- strontium gold antimonide (SrAu4Sb4) (space group #87): PBEsol (remark: doubtful: the cell's symmetry or starting geometry may have kept it from a lower structure) formation energy -0.2 eV per atom
- TiSnZrS3Se3 (space group #146): r2SCAN+D3(BJ) V/N 23 A^3/atom
- Rh-Pt-Ag compound RhPt4Ag3 (space group #156): PBEsol V/N 15 A^3/atom
- GaB4As3PSb (space group #1): mTASK (remark: doubtful) electron band mass 0.29 m_0
- MnCoPd2Ni2 (space group P2/m), -0.75% uniaxial strain along [010]: HISS (remark: doubtful: the cell isn't fully relaxed) V/N 14 A^3/atom
- Sr9Cd4Bi9 (space group Pbam): r2SCAN+D3(BJ) density of electronic states g(E) within roughly 0.4 eV on either side of the Fermi level 0.266 states/eV per atom
- manganese boride (MnB4) (space group #71): PBEsol+DMFT largest screened d-shell local moment in the paramagnetic phase 0.462 Bohr magnetons, largest equal-time local magnetic moment of any d shell 1.798 Bohr magnetons, mass enhancement m*/m 2.006
- silver calcium chloride (Ag2CaCl4) (space group #12): r2SCAN bulk elastic modulus 25 GPa
- delta-Sb2Te, -3% uniaxial strain along [11-20]: HSE06+D3(BJ) theoretical E_gap 0.0 eV
- ilmenite-type CaSnO3, -1.5% biaxial strain in the (0001) plane: HSE06 electron band mass 0.38 m_0
- Sc5Pt4Sn (space group P4/mmm): PET-OMat-S (machine-learned potential) Voigt–Reuss–Hill shear modulus 34.99 GPa, Hill-averaged Young's modulus 94.60 GPa, single-crystal elastic constant C11 149.2 GPa, single-crystal elastic constant C12 90.99 GPa, single-crystal elastic constant C13 84.74 GPa, single-crystal elastic constant C33 139.5 GPa
- La2NP (space group #129): HSE06 (remark: doubtful: it includes the strain energy of another functional's geometry) formation energy -1.5 eV per atom
- In3AlGa2N3Sb3 (space group #157): PET-MAD-S 1.6 (machine-learned potential) formation energy 0.0 eV per atom
- Hg5SeTe4 (space group #119): Stillinger-Weber (force field) bulk elastic modulus 44 GPa
- Mn-Co-Pt-Ni compound Mn6CoPtNi4 (space group #38): r2SCAN density of electronic states g(E) within roughly 0.4 eV on either side of the Fermi level 0.330 states/eV per atom, spin polarisation in the vicinity of the Fermi level -7.23 %, maximum local spin moment 3.899 Bohr magnetons
- Ir2CoAl2 (space group I4/mmm): optB86b-vdW (remark: doubtful: it includes the strain energy of another functional's geometry) formation energy -0.4 eV per atom
- Ti2V2Si2C (space group #8), at 6 GPa: r2SCAN density of electronic states g(E) within roughly 0.2 eV on either side of the Fermi level 0.599 states/eV per atom
- Nb3TiB2Sn2 (space group P3m1): PET-OMAD-S (machine-learned potential) single-crystal elastic constant C44 99.39 GPa, Hill-averaged Poisson ratio 0.263, v_L (polycrystal) 5.587 km/s, transverse acoustic velocity v_T in polycrystalline form 3.171 km/s, Debye temperature (elastic) 416.3 K
- V4Pt5Pd (space group P4/mmm): r2SCAN density of electronic states g(E) within roughly 0.2 eV on either side of the Fermi level 0.693 states/eV per atom
- 3R-TaS2 (space group #160), +1% uniaxial strain along [1-100], other dimensions held: r2SCAN+D3(BJ) density of electronic states g(E) within roughly 0.2 eV on either side of the Fermi level 0.759 states/eV per atom, average Fermi velocity 2.648 10⁵ m/s, strain energy 1.221 meV/atom, stress along the uniaxial loading direction (positive for tension) 2.067 GPa
- Sc3RuCoAl3Ga (space group #6), Pm order with 67% unlike pairs: PBEsol density of electronic states g(E) within roughly 0.4 eV on either side of the Fermi level 0.577 states/eV per atom, energy relative to the P-6 ordering 24.33 meV/atom
- silver sodium chloride (AgNa2Cl3) (space group #164): PBEsol Debye temperature (elastic) 228.5 K
- CH4N2O (space group #18), at 2 GPa: r2SCAN+D3(BJ) hole effective mass (harmonic mean over directions) 3.733 m_0
- NiPd2 (space group C2/m), at 16 GPa: r2SCAN V/N 13 A^3/atom
- triclinic CuWO4, at 1.5 GPa: r2SCAN V/N 11 A^3/atom; vs experiment: CuWO4 (P-1) at ambient pressure: volume 11.10 Å³/atom (diffraction)
- lead manganese tungsten oxide (Pb2MnWO6) (space group #12), spins up-up-down: LDA maximum local spin moment 4.077 Bohr magnetons, E − E(FM start) -16.31 meV per Mn atom
- copper chromium niobium sulfide (Cu2Cr3NbS8) (space group #166): PBEsol formation energy -0.7 eV per atom
- GaAl3SbPAs2 (space group #44), Imm2 order with 50% unlike pairs: r2SCAN V/N 24 A^3/atom
- BaAg2SnSe3Te (space group #1), -2% biaxial strain in the (001) plane: HSE06 theoretical minimum direct band gap 1.142 eV, strain energy 3.559 meV/atom, avg. in-plane stress (+ = tension) -0.917 GPa
- Ti2FeIr2PdTl2 (space group P-4m2): WC theoretical E_gap 0.0 eV
- Nb-Ru-Sn compound Nb2Ru3Sn2 (space group #160), +1.5% shear strain between [1-100] and [11-20]: HSE06 theoretical minimum direct band gap 1.376 eV, strain energy 0.318 meV/atom, τ 1.589 GPa
- titanium niobium nitride (TiNbN2) (space group #123), +1.6% biaxial strain in the (001) plane: r2SCAN a-axis lattice constant 3.120 angstrom, c 4.292 angstrom, mass density 6.708 g/cm^3, mean distance to the closest neighbouring atom 2.146 angstrom, shortest Ti nearest-neighbour distance 2.146 angstrom, maximum first-shell bond length around titanium 2.206 angstrom